Calculations on CaCu5-type LaCu5 with r²SCAN yield a volume of 15.5 Å³ per atom.

Calculations on SiS2 [P3221] with SCAN yield a volume of 21.5 Å³ per atom. As measured, SiS2 (I-42d) has a volume of 21.34 Å³/atom (diffraction).

Calculations on indium phosphide with revPBE yield a volume of 27.1 Å³ per atom. Experimentally, it has a volume of 25.03 Å³/atom (diffraction).

Calculations on 1T-lithium titanium disulfide ((11-20) in-plane biaxial strain of -0.8%) with PET-MAD-S 1.6 (machine-learned potential) yield a volume of 15.6 Å³ per atom. When unstrained LiTiS2 (P-3m1) is measured, the volume is 16.03 Å³/atom (diffraction).

Calculations on tetragonal aluminum [I4/mmm] with rSCAN yield a volume of 16.0 Å³ per atom. In experiments on Al (Fm-3m), the volume is 16.60 Å³/atom (diffraction).

With GGA-PBEsol, we obtain for fluorite-type strontium chloride [Fm-3m] (at p = 3 GPa) a volume of 25.8 Å³ per atom. In the lab, SrCl2 (Fm-3m) at ambient pressure shows a volume of 28.23 Å³/atom (diffraction).

Calculations on c-boron nitride with PBE+D3(BJ) yield a volume of 5.9 Å³ per atom. As measured, BN (F-43m) has a volume of 5.91 Å³/atom (diffraction).

With r²SCAN, we obtain for cubic aluminum phosphide a volume of 20.6 Å³ per atom.

With GGA-PBEsol, we obtain for rhombohedral cesium hexafluoroantimonate [R-3] a volume of 18.3 Å³ per atom. In the lab, it shows a volume of 18.62 Å³/atom (diffraction).

With GFN1-xTB (tight binding), we obtain for moissanite-6H (silicon carbide) (ε_[0001] = +0.8%, uniaxial) a volume of 11.3 Å³ per atom. As measured, unstrained SiC (6-layer polytype, P63mc) has a volume of 10.36 Å³/atom (diffraction).

Calculations on rutile GeO2 [P42/mnm] (+3% biaxial strain in the (100) plane) with optB86b-vdW yield a volume of 9.8 Å³ per atom. Experiment gives unstrained GeO2 (P42/mnm) a volume of 9.22 Å³/atom (diffraction).

With MACE-MPA-0 (machine-learned potential), we obtain for tetragonal LiAg [P4/nmm] (superlattice, 4/4 stacking) a volume of 18.2 Å³ per atom. Measurements on LiAg (Pm-3m) find a volume of 15.90 Å³/atom (diffraction).